Calculated properties

Crystal & Symmetry & Case & Method & Remark & D(E) averaged from about 0.2 eV below to about 0.2 eV above E$_{F}$ [states/eV per atom] & Degree of spin polarisation around E$_{F}$ [%] & Largest local spin magnetic moment μ$_{spin}$ [μ_B] & Energy relative to the unstrained structure [meV/atom] & Mean biaxial stress (tension positive) [GPa] & experiment \\
\hline
FeB & No. 63 & (001) plane strained biaxially by +2.4% & HSE06 hybrid DFT & doubtful: the cells may be in different spin or electronic states, so their differences needn't come from the stated change & 0.206 & -24.45 & 3.051 & -0.052 & 6.039 & unstrained FeB (Pnma): ordered moment = 1.1 μB (for Fe, 4 K, magnetisation) \\